At the DFT (PBEsol) level, cubic N2 O6 Zn1 in Pa-3 (-0.8% [110] uniaxial strain) (remark: doubtful) shows a mean electron mass of 7.07 m_e. According to r2SCAN+rVV10, L10 PtFe in P4/mmm (+1.6% biaxial strain in the (001) plane) (remark: not the ground state) has a density of states within about 0.4 eV of the Fermi level of 0.867 states/eV per atom, a largest spin moment on one atom of 3.336 μB, an energy relative to the unstrained cell of 5.501 meV/atom and a mean in-plane stress, positive in tension of 3.897 GPa. In the lab, PtFe (P4/mmm) shows an ordered moment of 2.8 μB (for Fe, by neutron diffraction, on a bulk sample). According to TPSS, tetragonal yttrium scandium gallium nitride Y2ScGaN4 in I-4m2 (remark: doubtful: it includes the strain energy of another functional's geometry) has an energy of formation of -1.3 eV/atom. At the TPSS level, Bi2RuTiO6 in C2/m shows a density of states within about 0.2 eV of the Fermi level of 0.353 states/eV per atom. At the LAK level, Mo2Ge in P-31m (remark: doubtful: it includes the strain energy of another functional's geometry) shows an energy of formation of 0.4 eV/atom. At the r2SCAN meta-GGA level, SnPb4CGe4 in I-4m2 shows a density of states within about 0.2 eV of the Fermi level of 0.199 states/eV per atom. At the SevenNet-l3i5 (machine-learned potential) level, CaMnPH in P63mc (remark: not the ground state) shows an elastic constant C44 of 34.43 GPa, a Poisson's ratio (Hill average) of 0.184, a longitudinal speed of sound in a polycrystal of 5.028 km/s, a transverse speed of sound in a polycrystal of 3.127 km/s and an elastic Debye temperature of 407.7 K. At the PET-OMAD-S (machine-learned potential) level, orthorhombic magnesium titanium oxide MgTi2O4 in Cmcm ((001) plane strained biaxially by +1.5%) shows a volume of 10 Å³/atom. At the optPBE-vdW level, tetragonal intermetallic Au8In in I4/mmm (remark: doubtful) shows a density of states within about 0.2 eV of the Fermi level of 0.331 states/eV per atom. According to r2SCAN+D3(BJ), trigonal ordered HfS1.2Te0.8 in P3m1 (biaxially strained by +2.25% in the (0001) plane, cell otherwise fixed) has a mean distance to the nearest neighbour of 2.646 Å, a shortest distance from Hf to its first shell of neighbours of 2.547 Å and a longest distance from Hf to its first shell of neighbours of 2.585 Å. According to r2SCAN meta-GGA, orthorhombic Cd3 Mg1 S3 Se1 in Fmmm has a hole mass (harmonic mean over directions) of 0.635 m_e and an energy relative to the Pmmm order of -5.184 meV/atom. At the DFT (PBEsol) level, IrCr2SbO8 in Cmmm shows a net moment of 0.3 μB/atom. At the DFT-LDA level, rhombohedral Bi3 Sb1 Se1 Te5 in R3m (under 0.5 GPa) shows a calculated smallest direct gap of 0.174 eV. According to r2SCAN meta-GGA, monoclinic I1 Pb1 Sb1 Se2 in C2/m (under 1.5 GPa) has a hole mass (harmonic mean over directions) of 0.545 m_e. At the r2SCAN meta-GGA level, cubic intermetallic NbNi7 in Fm-3m (remark: doubtful) shows a volume of 11 Å³/atom. According to rMS-RPBEl, VCoGe in P4/nmm has an energy of formation of -0.1 eV/atom. According to DFT (PBEsol), tetragonal intermetallic TaRhCo2 in P4/mmm (remark: without LO-TO splitting) has a top optical phonon of 258 cm-1. According to DFT (PBEsol), Na2H4InO4Cl in P4/nmm has a volume of 13 Å³/atom. At the SCAN level, InAlP2 in P3m1 (on the lattice of InAlAs2) shows a calculated band gap of 1.4 eV. In experiments on Al0.5In0.5P (alloy, F-43m), the smallest direct gap is 2.69 eV (film, 5 K). At the r2SCAN meta-GGA level, trigonal ordered Cd0.625Hg0.375S in P3m1 ((11-20) plane strained biaxially by -0.8%) shows a lattice constant a of 4.166 Å, a lattice constant c of 26.98 Å, a density of 5.766 g/cm³, a mean distance to the nearest neighbour of 2.548 Å, a shortest distance from Hg to its first shell of neighbours of 2.558 Å and a longest distance from Hg to its first shell of neighbours of 2.572 Å. At the evGW@r2SCAN level, rhombohedral Ag3 F7 Ge1 in R3m (+3% [11-20] uniaxial strain) shows a calculated smallest direct gap of 4.301 eV. According to SevenNet-0 (machine-learned potential), tetragonal NaLaTi2O6 (sodium lanthanum titanate) in P4/mmm has a lowest optical phonon at the zone centre (negative if imaginary) of -72.76 cm⁻¹. According to r2SCAN-L, orthorhombic CS2 (carbon disulphide) in Cmce has a calculated smallest direct gap of 3.385 eV. According to r2SCAN+D3(BJ), monoclinic C6H6INO in P21 (under 1 GPa) has a volume of 11 Å³/atom.